First-principles data

1. Rb2AuCuSe2 (rubidium gold copper selenide) [C2/m, #12], ε = +2% along [100], all other strain components zero: r2SCAN (remark: without LO-TO splitting) maximum zone-center phonon frequency (no LO-TO splitting) 305 1/cm
2. PtPO2F6 [Cmmm]: HSE06+D3(BJ) lowest ω_opt(Γ) (< 0 if imaginary) -735.2 1/cm
3. La2CF2 [P-3m1]: rVV10 electron band mass 0.70 m₀
4. ZrNi2In intermetallic [P6_3/mmc, #194]: MACE-MPA-0 (machine-learned potential) Hill-averaged shear modulus GH 58.50 GPa, aggregate Young's modulus Y (VRH) 153.4 GPa, second-order elastic constant C11 215.3 GPa, second-order elastic constant C12 100.1 GPa, second-order elastic constant C13 88.47 GPa, second-order elastic constant C33 236.6 GPa
5. ordered Ga0.4Al0.6 [R-3m, #166]: HSE06 (remark: doubtful: it includes the strain energy of another functional's geometry) E_form 0.05 eV per atom
6. Fe2Zn2Ge (iron zinc germanide) [P-3m1, #164]: r2SCAN density 7.121 g cm⁻³, average nearest-neighbor distance ⟨dNN⟩ 2.442 Å, a-axis lattice constant 4.096 Å, unit-cell edge length c 5.056 Å, Fe-site bond length averaged over the 11 nearest neighbours 2.581 Å
7. ordered Ba0.5Sr0.5MoO4 [Pm, #6]: HSE06 mean bond length at the Ba site for 9-fold coordination 2.835 Å, mean bond length at the Sr site for 9-fold coordination 2.797 Å
8. TiSnO4 [I41/amd]: LDA atomic volume 11.7 A^3/atom
9. B2 C1 La1 Rh2 [I4/mmm, #139]: r2SCAN average DOS within approximately ±0.2 eV of the Fermi level 0.339 states/eV per atom
10. O3 S1 [P2_1/c, #14], (010)-plane biaxial strain: +1%: PET-OMAD-S+D3(BJ) (machine-learned potential) atomic volume 13.6 A^3/atom; vs expt.: unstrained O3 S1 (P21/c): volume 13.78 Å³/atom (diffraction)
11. Cl1 H1 S1 Sr1 [P6_3mc, #186]: PBEsol atomic volume 26.3 A^3/atom
12. Cl3 Cs1 I1 K1 Pd1 [Pm, #6]: PBEsol E_form -1.37 eV per atom
13. Nb3Ta2Mo2 intermetallic [R-3m, #166], at the lattice parameters of Nb3W2Mo2: r2SCAN+SOC calculated band gap 0.00 eV
14. PdSn2 intermetallic [Pnnm, #58]: AM05 average DOS within approximately ±0.2 eV of the Fermi level 0.425 states/eV per atom
15. Ag1 F1 Pb1 Se1 [P4/nmm, #129], (001)-plane biaxial strain: -1.5%: N12 lowest ω_opt(Γ) (< 0 if imaginary) 40.38 1/cm, average ε∞ 9.981, directionally averaged long-wavelength refractive index 3.159
16. LaSc3S4 (lanthanum scandium sulfide) [Pm-3m, #221], (001)-plane biaxial strain: -0.75%: PBEsol calculated band gap 0.00 eV
17. CsBr2 [C2/m]: HSE06 lowest ω_opt(Γ) (< 0 if imaginary) 16.15 1/cm
18. ordered Cd0.2Zn0.8S0.6Te0.4 [R3m, #160], under 1 GPa pressure: r2SCAN (remark: without LO-TO splitting) maximum zone-center phonon frequency (no LO-TO splitting) 337 1/cm
19. Mg5S4Te [I-4m2]: r2SCAN+D3(BJ) E_form -1.55 eV per atom
20. ordered Sc0.25In0.25Al0.5N [P2/m, #10]: PBEsol bulk modulus K 224 GPa
21. Lu2YAlO6 (lutetium yttrium aluminum oxide) [R-3, #148]: r2SCAN (remark: without LO-TO splitting) maximum zone-center phonon frequency (no LO-TO splitting) 670 1/cm
22. orthorhombic Ag2SO4 [Fddd]: r2SCAN0+SOC calculated band gap 3.94 eV; vs expt.: band gap 3.86 eV (orthorhombic, powder, 300 K, UV-vis-NIR diffuse reflectance)
23. ZrTiMo2Si2 [P4mm]: PBEsol (remark: doubtful: the cell is unstable against strain in DFT) second-order elastic constant C11 201.9 GPa, second-order elastic constant C12 244.8 GPa, second-order elastic constant C13 96.14 GPa, second-order elastic constant C33 371.8 GPa, second-order elastic constant C44 73.27 GPa
24. ordered In0.25Al0.75P0.5Sb0.5 [Cm, #8], +2% equibiaxial strain in (001), other strain components zero: SevenNet-0 (machine-learned potential) (remark: without LO-TO splitting) maximum zone-center phonon frequency (no LO-TO splitting) 364 1/cm
25. Nb3Mo2Co intermetallic [P4/mmm, #123]: PBEsol lowest ω_opt(Γ) (< 0 if imaginary) 74.70 1/cm
26. Ir3Si2 (iridium silicide) [P-3m1, #164]: PET-OMAD-S (machine-learned potential) lowest ω_opt(Γ) (< 0 if imaginary) 134.5 1/cm
27. Ca2YZn3 intermetallic [P4/mmm, #123]: PBEsol E_form -0.26 eV per atom
28. Pd2AuZn3 intermetallic [P4/mmm, #123]: HSE06 lowest ω_opt(Γ) (< 0 if imaginary) 59.43 1/cm
29. Pd3PtAs8 (palladium platinum arsenide) [R-3, #148]: PET-OMAD-S (machine-learned potential) bulk modulus K 124 GPa
30. ScPt5P [P4/mmm]: HSE06 atomic volume 15.4 A^3/atom
31. MgWSe4 (magnesium tungsten selenide) [P2/c, #13]: PBEsol bulk modulus K 57 GPa
32. Pt3Ag intermetallic [P-6m2, #187]: HSE06 calculated band gap 0.00 eV